Computed values

Task: estimate the PBEsol result for the (001) monoclinic Pb2SO4F2 surface (space group C2/c) (12.3 Å slab).
Answer: conduction band minimum below the vacuum level 1.98 eV

Q: What does r2SCAN+SOC give for a bismuth-on-antimony substitution (Bi_Sb) (site 1 of 2) in tetragonal SnSc8Sb5 (space group I-4) (1-in-10 replacement)?
A: The DOS near E_F (about ±0.4 eV) is 0.925 states/eV per atom.

Experimentally, bulk MgTe (F-43m) has a band gap of 3.67 eV (2 K).
Task: estimate the r2SCAN+D3(BJ) result for an atomically thin sheet of rhombohedral magnesium telluride (space group R-3m) (4 monolayers).
Answer: calculated minimum vertical band gap 3.048 eV

Q: What does r²SCAN give for Li9MgCo2O3 (space group P-3m1)?
A: The magnetic moment per atom is 0.20 μ_B/atom.

Q: What does HSE06 give for the (001) surface of LiInSi2O6 (space group C2/c) (10.1 Å film)?
A: The γ_surf is 1.31 J/m².

Q: What does PET-OMAD-S (machine-learned potential) give for the (110) orthorhombic Ta2CN surface (space group Cmc21) (4.1 Å slab)?
A: The γ_surf is 2.73 J/m².

Task: estimate the SevenNet-0 (machine-learned potential) result for Li3AlGa2O6 (space group C2/m).
Answer: volume 8.9 Å^3/atom

Q: What does r²SCAN give for a neutral hydrogen-site vacancy (V_H) in trigonal hydrogen hexacyanocobaltate(III) (space group P-31m) (supercell of 32 atoms)?
A: The average outward displacement of the defect's nearest neighbors is 0.107 Å and the largest host-atom relaxation distance is 0.391 Å.

Q: What does HSE06 give for the (100) tetragonal WTa8 surface (space group I4/mmm) (4.9 Å slab) (remark: doubtful: it includes the strain energy of another functional's geometry)?
A: The γ_surf is 2.71 J/m².

Q: What does PBEsol+DMFT give for the (010) monoclinic Al3CoTi4 surface (space group Cm) (4.5 Å slab)?
A: The highest long-lived on-site d-electron moment in the paramagnetic (PM) phase is 1.178 Bohr magnetons, the maximum equal-time d-shell moment is 1.957 Bohr magnetons and the quasiparticle mass renormalization is 1.772.

Task: estimate the r2SCAN+rVV10 result for P substituting for Te (next to 3 Mn and 1 Pd) in MnPdTe2 (space group R3m) (1 in 14).
Answer: substitution energy 0.57 eV

Task: estimate the rVV10 result for trigonal CdTa5S12 (space group P3) (dopants far apart) (remark: doubtful: the cells may differ in a second way, such as a distortion that only some of them made, so their differences needn't come from the stated change).
Answer: pair interaction energy E_int (negative values indicate attraction) -1.095 eV

Task: estimate the PBEsol result for La2PdO2 (space group I4/mmm).
Answer: hole effective mass (harmonic mean over directions) 0.205 m0, Voigt–Reuss–Hill shear modulus 23.39 GPa, Hill Young's modulus E_H 62.73 GPa, C11 133.0 GPa and C12 43.58 GPa

Task: estimate the r²SCAN result for the (110) cubic CoFeTaTi surface (space group F-43m) (8.4 Å slab) (remark: doubtful).
Answer: DOS near E_F (about ±0.2 eV) 0.734 states/eV per atom, spin polarisation of the electronic states near the Fermi level 13.32 % and max. atomic spin moment m_s 1.609 Bohr magnetons

Q: What does HSE06 give for cubic Mo6SbAs (space group Pm-3)?
A: The heat of formation is 0.04 eV/atom.

Task: estimate the EAM (force field) result for orthorhombic PtAl7Fe8 (space group Cmmm) (middle impurity pair) (remark: doubtful: the cells may differ in a second way, such as a distortion that only some of them made, so their differences needn't come from the stated change).
Answer: pair interaction energy E_int (negative values indicate attraction) -0.045 eV

Task: estimate the r²SCAN result for the (100) orthorhombic CoHfGe surface (space group Pnma) (12.8 Å slab).
Answer: mean nearest-neighbour (NN) spacing 2.440 Å, film thickness (nucleus to nucleus) 12.63 Å and minimum interatomic distance 2.262 Å

Task: estimate the PBEsol result for a lithium-on-magnesium substitution (Li_Mg) in monoclinic Ga2MgSe2Te2 (space group C2) (1-in-5 replacement) (remark: doubtful: the moment doesn't fit the electron count, so bands are partly filled on this k-mesh).
Answer: net μ_spin per cell 0.628 Bohr magnetons and max. atomic spin moment m_s 0.066 Bohr magnetons

Task: estimate the PET-MAD-S 1.6 (machine-learned potential) result for hexagonal PdCa3Ba (space group P63/mmc).
Answer: lowest optical-branch frequency at the BZ center (negative for an imaginary mode) 11.36 cm-1

Task: estimate the r²SCAN result for triclinic SbAsN2O2 (space group P1).
Answer: bulk modulus B 32 GPa

Task: estimate the OFR2 result for a neutral hafnium-site vacancy (V_Hf) in tetragonal Pt9TaHf2 (space group P4/mmm) (vs. pure elements, 24 atoms/cell) (remark: doubtful: it includes the strain energy of another functional's geometry).
Answer: defect formation enthalpy ΔH_f 3.27 eV

Task: estimate the r²SCAN result for a neutral copper-on-vanadium antisite (Cu_V) in tetragonal AlCuV2 (space group P4/mmm) (supercell of 32 atoms).
Answer: DOS near E_F (about ±0.4 eV) 0.729 states/eV per atom

Task: estimate the HSE12 result for tetragonal Ni2Ir (space group I4/mmm).
Answer: DOS near E_F (about ±0.2 eV) 0.686 states/eV per atom and mean Fermi speed 5.623 10⁵ m/s

Task: estimate the r2SCAN+rVV10 result for a neutral zinc-on-magnesium antisite (Zn_Mg) (site 2 of 3) in trigonal Zn4CdMg3O8 (space group P3m1) (vs. pure elements, 48 atoms/cell).
Answer: defect formation enthalpy ΔH_f 2.44 eV

Q: What does r²SCAN give for the (100) tetragonal CFTS surface (space group I-42m) (8.1 Å slab) (remark: not the ground state)?
A: The vacuum work function is 5.70 eV.

Task: estimate the PBEsol result for the (100) tetragonal PdCoCaGe2 surface (space group I-4m2) (6.1 Å slab).
Answer: DOS near E_F (about ±0.2 eV) 0.645 states/eV per atom and spin polarisation of the electronic states near the Fermi level -7.83 %

Q: What does LDA give for La4Y2C3Se3 (space group C2/m) (remark: doubtful: it includes the strain energy of another functional's geometry)?
A: The E_mix (ref. Y2CSe and La2CSe, both R-3m) is 27.23 meV atom⁻¹.

Task: estimate the HSE06 result for F substituting for O (3-fold site) in LiAlSi2O6 (space group C222) (1 in 18).
Answer: calculated largest energy gap near the Fermi level 6.260 eV and calculated gap between the highest occupied and lowest unoccupied levels 0.000 eV

Q: What does HSE06 give for a neutral lanthanum-site vacancy (V_La) (site 3 of 5) in tetragonal InY3La12 (space group P4/mmm) (supercell of 32 atoms) (remark: doubtful: the cells may differ in a second way, such as a distortion that only some of them made, so their differences needn't come from the stated change)?
A: The DOS near E_F (about ±0.4 eV) is 1.036 states/eV per atom.

Task: estimate the r2SCAN+SOC result for Au substituting for Cu (site 3 of 4) in NiCu3 (space group R-3m) (16.7% Au).
Answer: DOS near E_F (about ±0.4 eV) 0.658 states/eV per atom

Q: What does HSE12 give for the (110) orthorhombic GaV3C surface (space group Cmcm) (11.3 Å slab)?
A: The calculated bandgap is 0.00 eV.

Q: What does HSE06 give for monoclinic V3NbAs4Te4 (space group C2)?
A: The calculated bandgap is 0.00 eV.